Simulation summary

ordered Sn₀.₂₅Ge₀.₃₇₅Si₀.₃₇₅ (Pm); DFT-LDA; volume: 24 Å³ per atom
copper germanium selenide (Cc); MACE-MPA-0 (machine-learned potential); volume: 22 Å³ per atom; vs experiment: volume 21.48 Å³/atom (293 K, diffraction)
Ti3MoRu4 (P4/mmm); DFT (PBEsol); volume: 14 Å³ per atom
indium gallium aluminum nitride InGa₃Al₂N₆ (P3m1); BLYP; volume: 12 Å³ per atom
D03 Fe3Ga (Fm-3m), at 6 GPa; PET-OMat-S (machine-learned potential); volume: 11 Å³ per atom; vs experiment: Fe3Ga (Pm-3m) at ambient pressure: volume 12.45 Å³/atom (diffraction)
Co3Ag2Cu3 (P3m1); HSE12s (remark: doubtful: the cell isn't fully relaxed); volume: 14 Å³ per atom
SnCd2ZnO4 (Imma); DFT (PBEsol); volume: 13 Å³ per atom
PS₂ (C2/m); rVV10; volume: 20 Å³ per atom
intermetallic NbRhBi (F-43m); DFT (PBEsol); volume: 20 Å³ per atom
antimonselite (antimony selenide); SevenNet-0+D3(BJ) (machine-learned potential); volume: 26 Å³ per atom; vs experiment: volume 27.09 Å³/atom (diffraction)
zirconium molybdenum selenide ZrMoSe₄ (Pmmn); BEEF-vdW; volume: 25 Å³ per atom
intermetallic Mg₃Rh₂PtIn₃ (P-62m); r2SCAN meta-GGA; volume: 18 Å³ per atom
Sr2CuO4 (I4/mmm), at 8 GPa; optB86b-vdW; volume: 12 Å³ per atom
intermetallic Ti₆PtGa (Pm-3); rSCAN; volume: 16 Å³ per atom
CaGeSeO₆ (P312); r2SCAN+rVV10; volume: 11 Å³ per atom
L12 VRh₃, -1.2% uniaxial deformation along [001]; HISS; volume: 13 Å³ per atom; vs experiment: unstrained VRh3 (Pm-3m): volume 13.66 Å³/atom (diffraction)
Al₃PAs₂ (P3m1), under biaxial strain of +2.4% in the (0001) plane; GFN1-xTB (tight binding); volume: 22 Å³ per atom
zinc telluride (R3m); DFT (PBEsol); volume: 28 Å³ per atom; vs experiment: ZnTe (F-43m): volume 28.22 Å³/atom (diffraction)
InGa₂P₂Sb (Imm2), -2.25% uniaxial deformation along [010]; PET-OMAD-S (machine-learned potential); volume: 24 Å³ per atom
Zr4PtAu (P4/mmm); DFT (PBEsol); volume: 20 Å³ per atom
cesium lead zinc oxide Cs₂PbZn₂O₄ (C2/m); DFT (PBEsol); volume: 18 Å³ per atom
ordered In₁.₅Al₀.₅O₃ (R3); DFT (PBEsol); volume: 12 Å³ per atom
intermetallic Zr₂Co (I4/mcm); DFT-LDA; volume: 17 Å³ per atom; vs experiment: volume 18.62 Å³/atom (diffraction)
strontium gold tin silicide SrAuSn₂Si (I4mm); r2SCAN+rVV10; volume: 24 Å³ per atom
AlB₂N₃ (Imm2); PET-OMAD-S (machine-learned potential); volume: 7 Å³ per atom
GaAl₃N₃P (Cm); HSE06 hybrid DFT; volume: 13 Å³ per atom
ordered Sc₃Ta₀.₅Nb₀.₅O (Fm-3m); HSE12s; volume: 17 Å³ per atom
intermetallic W₃Ni₂ (C2/m); HSE06 hybrid DFT; volume: 14 Å³ per atom
ordered LiCaBr₁.₅Cl₁.₅ (P1); rev-vdW-DF2; volume: 26 Å³ per atom
intermetallic Ta₃Fe (P4/mmm); SOGGA; volume: 16 Å³ per atom
scheelite lanthanum niobate; PET-OMat-S (machine-learned potential); volume: 15 Å³ per atom; vs experiment: LaNbO4 (C2/c): volume 13.85 Å³/atom (diffraction)
MgCd2HgO4 (R3m); PET-OMat-S (machine-learned potential); volume: 16 Å³ per atom